formula, space group, theory, result, lab value
Ge, R-3m, WC, DOS within ~0.2 eV of EF 0.470 states/eV per atom; Fermi-surface average of vF 14.16 10⁵ m/s, -
RhTa, P4/mmm, HSE06, calculated band gap 0.00 eV, "RhTa (phase not stated): band gap = 0 eV (a metal, no gap)"
NiAs-type SnPt, P63/mmc, PBEsol, volume per atom 20.0 Å³/atom, volume = 19.78 Å³/atom (diffraction)
C12H8AgN5Te3, C2, r2SCAN+D3(BJ), volume per atom 14.3 Å³/atom, -